First-principles data

monoclinic BiIn3Se (P21/m) / r2SCAN+rVV10 / shear modulus μ: 16 GPa / elastic modulus: 40 GPa
tetragonal InCuSiS4 (I-4) / r2SCAN+rVV10 / shear modulus μ: 24 GPa / elastic modulus: 61 GPa
orthorhombic Nb2SrO4 (Pbcm) / r2SCAN+rVV10 / shear modulus μ: 82 GPa / elastic modulus: 212 GPa
Ti6Co5Cu (Immm) / r²SCAN / shear modulus μ: 78 GPa / elastic modulus: 200 GPa
hexagonal Ni6MoHf (P-6m2) / r²SCAN / shear modulus μ: 90 GPa / elastic modulus: 239 GPa
monoclinic Ru2BaO8 (C2/m) / r²SCAN / shear modulus μ: 11 GPa / elastic modulus: 31 GPa
CdIn4P4S (R3m) / r2SCAN+rVV10 / shear modulus μ: 30 GPa / elastic modulus: 78 GPa
orthorhombic CuPdSr (Pnma) / r²SCAN / shear modulus μ: 25 GPa / elastic modulus: 66 GPa
hexagonal Ti3Se4 (P63/m) / r²SCAN / shear modulus μ: 41 GPa / elastic modulus: 99 GPa
tetragonal Sn7CrBa24O40 (I-4) / r²SCAN / shear modulus μ: 30 GPa / elastic modulus: 73 GPa
rhombohedral Ru5Zr2Si3 (R-3m) / r²SCAN / shear modulus μ: 112 GPa / elastic modulus: 291 GPa
hexagonal titanium monosulfide (P-6m2) / LDA / shear modulus μ: 117 GPa / elastic modulus: 284 GPa
rhombohedral Al2Ga2Co3 (R-3m) / r²SCAN / shear modulus μ: 79 GPa / elastic modulus: 198 GPa
rhombohedral Bi6O8S (R-3) / r²SCAN / shear modulus μ: 22 GPa / elastic modulus: 47 GPa
rhombohedral Al4Zr2C5 (R-3m) / r²SCAN / shear modulus μ: 138 GPa / elastic modulus: 334 GPa
tetragonal Cu3PbS4 (I-42m) / r²SCAN / shear modulus μ: 25 GPa / elastic modulus: 66 GPa
orthorhombic Ti4ZrN6 (Cmcm) / GGA-PBEsol / shear modulus μ: 170 GPa / elastic modulus: 420 GPa
wurtzite zinc sulfide (P63mc) / r²SCAN / shear modulus μ: 35 GPa / elastic modulus: 92 GPa; vs experiment: shear modulus 33.3 GPa (single crystal), Young's modulus 87.3 GPa (single crystal)
orthorhombic Rh48W15Mg (Fmm2) / r²SCAN / shear modulus μ: 148 GPa / elastic modulus: 381 GPa
rhombohedral Al2ZnAg (R3m) / r²SCAN / shear modulus μ: 46 GPa / elastic modulus: 119 GPa
Hf3ZrN (Cm) / r²SCAN / shear modulus μ: 82 GPa / elastic modulus: 206 GPa
hexagonal Zn5Eu (P6/mmm) / r2SCAN+rVV10 / shear modulus μ: 44 GPa / elastic modulus: 111 GPa
Rb2Ca(CO3)2 (R-3m) / r2SCAN+rVV10 / shear modulus μ: 22 GPa / elastic modulus: 57 GPa
cubic TlLiRb2Cl6 (Fm-3m) / r2SCAN+rVV10 / shear modulus μ: 15 GPa / elastic modulus: 38 GPa
orthorhombic Zn3Pt2La3 (Cmcm) / r²SCAN / shear modulus μ: 16 GPa / elastic modulus: 43 GPa
monoclinic barium orthotitanate / GGA-PBEsol / shear modulus μ: 31 GPa / elastic modulus: 82 GPa
orthorhombic Ga2Mg5Ba (Immm) / r²SCAN / shear modulus μ: 27 GPa / elastic modulus: 66 GPa
monoclinic InNi2Ge (P21/m) / r²SCAN / shear modulus μ: 49 GPa / elastic modulus: 130 GPa
orthorhombic InCdAgSe3 (C2221) / r2SCAN+rVV10 / shear modulus μ: 13 GPa / elastic modulus: 36 GPa
tetragonal Fe4CaB4 (P42/n) / r²SCAN / shear modulus μ: 126 GPa / elastic modulus: 298 GPa
triclinic Ga11NiSe30 (P1) / r2SCAN+rVV10 / shear modulus μ: 15 GPa / elastic modulus: 36 GPa
orthorhombic barium yttrium oxide (Pnma) / r2SCAN+rVV10 / shear modulus μ: 65 GPa / elastic modulus: 166 GPa; vs experiment: Young's modulus 108 GPa (orthorhombic)